Calculated properties

With r²SCAN+D3(BJ), we obtain for orthorhombic copper germanate a lattice parameter along the a axis of 8.201 Å, a b of 2.945 Å, a c of 4.840 Å, a ρ$_{calc}$ of 5.232 g/cm^3, an average nearest-neighbor distance ⟨d$_{NN}$⟩ of 1.792 Å and a minimum distance from Cu to its nearest neighbors of 1.937 Å. Experimentally, it has a = 4.81, b = 8.47, c = 2.941 Å (orthorhombic uniform (undistorted) phase, 300 K, Pbmm setting, diffraction, on the paper's own axes) and a density of 5.1 g/cm³ (300 K).
With DFT-r2SCAN, we obtain for MgSc3C in Cmmm a ρ$_{calc}$ of 2.862 g/cm^3, an average nearest-neighbor distance ⟨d$_{NN}$⟩ of 2.456 Å, a lattice parameter along the a axis of 6.584 Å, a b of 13.09 Å, a c of 4.609 Å and an average of the 6 shortest interatomic distances from the C site of 2.293 Å.
Calculations on S$_{10}$SnTi$_{4}$ in C2/m (biaxial ε$_{∥}$ = +3.6%, (001) plane) with PET-MAD-S 1.6+D3(BJ) (machine-learned potential) yield a V/N of 20.9 Å^3/atom.
With PET-OMat-S (machine-learned potential), we obtain for FeSn$_{4}$ in P4/mcc (remark: doubtful: it relaxed to a cell whose proportions differ from the given one's by over 8%) an incompressibility of 54 GPa.
Calculations on CoIr$_{3}$Mn$_{4}$ in I4/mmm with DFT (LDA) yield a mean density of states in a window of roughly ±0.2 eV centred on E$_{F}$ of 0.788 states/eV per atom, a spin polarization P close to the Fermi level of 56.43 %, a maximum local spin moment of 3.042 Bohr magnetons, a magnetocrystalline anisotropy energy E$_{MCA}$ (positive favors an easy axis) of 0.171 meV atom⁻¹, an E$_{MCA}$/V (easy axis positive) of 2.185 MJ/m³ and an element-resolved orbital moment for the most magnetic element of 0.087 Bohr magnetons.
With DFT-r2SCAN, we obtain for CdPb$_{3}$S$_{4}$ in Pmm2 a calculated bandgap energy of 0.67 eV.
With SevenNet-l3i5 (machine-learned potential), we obtain for Cu$_{2}$NiTa in Pmmn a min. optical phonon freq. at Γ (imag. as negative) of 70.90 cm⁻¹.
With DFT-r2SCAN, we obtain for Ba$_{2}$FeRuS$_{6}$ in Fm$\bar{3}$m a calculated bandgap energy of 0.00 eV.
With DFT-HSE06, we obtain for BiCu$_{2}$In$_{3}$ in Fmm2 an incompressibility of 61 GPa.
Calculations on ZnTe in P6422 (-3.6% biaxial strain in the (11-20) plane, other dimensions held) with WC yield a hole effective mass m$_{h}$* harmonically averaged over directions of 0.163 m_0, an energy difference ΔE with respect to the unstrained lattice of 31.05 meV atom⁻¹ and a ⟨σ$_{∥}$⟩ (tension positive) of -5.845 GPa. In experiments on unstrained ZnTe (zinc blende, F-43m), the hole mass is 0.6 m_e (single value).
Calculations on Al$_{3}$Au$_{3}$ScZr$_{2}$ in Amm2 with DFT (LDA) yield a calculated bandgap energy of 0.00 eV.
With DFT-PBEsol, we obtain for hafnium germanate in Pc a CBM effective mass of 0.55 m_0.
Calculations on AgAuIn$_{4}$Zr$_{2}$ in Amm2 with DFT-PBEsol yield a V/N of 20.3 Å^3/atom.
Calculations on HfMoSi$_{4}$Ti$_{4}$ in P4/m (under uniaxial strain of +2.4% in the [110] direction, other dimensions fixed) with DFT-r2SCAN yield a mean density of states in a window of roughly ±0.2 eV centred on E$_{F}$ of 0.441 states/eV per atom, an energy difference ΔE with respect to the unstrained lattice of 8.089 meV atom⁻¹ and a uniaxial stress (tension positive) of 7.299 GPa.
With DFT (LDA), we obtain for GeH3BCl5PSi in P21/m (at 1 GPa) a V/N of 19.8 Å^3/atom.
Calculations on Ba$_{2}$Li$_{4}$S$_{5}$SeSn$_{2}$Te$_{2}$ in Cm with DFT-PBEsol yield a CBM effective mass of 0.47 m_0.
With DFT-PBEsol, we obtain for Fe$_{3}$Mn$_{2}$Ni$_{3}$ in R$\bar{3}$m (remark: doubtful) a mean density of states in a window of roughly ±0.2 eV centred on E$_{F}$ of 1.220 states/eV per atom, a spin polarization P close to the Fermi level of -2.15 % and a maximum local spin moment of 2.258 Bohr magnetons.
Calculations on C$_{3}$Si$_{2}$ in Imm2 (at a pressure of 1 GPa) with optB88-vdW yield a mean density of states in a window of roughly ±0.2 eV centred on E$_{F}$ of 0.134 states/eV per atom.
Calculations on AlSCl in R3m (+0.8% uniaxial strain along [11-20]) with DD-r²SCANH yield a calculated minimum direct band gap of 6.444 eV and an optical transition energy (median) of 10.68 eV.
With DFT-PBEsol, we obtain for Cd$_{3}$SSe$_{5}$Sn$_{3}$ in P3m1 (using the Pb$_{3}$Cd$_{3}$SSe$_{5}$ cell parameters) a CBM effective mass of 0.21 m_0.
Calculations on Cr$_{3}$Ge$_{5}$Se$_{2}$Te$_{6}$ in Cm with DFT-PBEsol yield a magnetic moment per atom of 0.75 μB/atom.
Calculations on AgCuHgGeTe4 in Ama2 with DFT (LDA) (remark: doubtful: it includes the strain energy of another functional's geometry) yield a ΔE$_{f}$ of 0.10 eV per atom.
Calculations on HfNO$_{2}$Sc in I2$_{1}$2$_{1}$2$_{1}$ (biaxial ε$_{∥}$ = +2%, (001) plane) with MACE-MPA-0 (machine-learned potential) yield a V/N of 12.7 Å^3/atom.
Calculations on CrNTi in P4/nmm with DFT-r2SCAN yield a ΔE$_{f}$ of -1.18 eV per atom.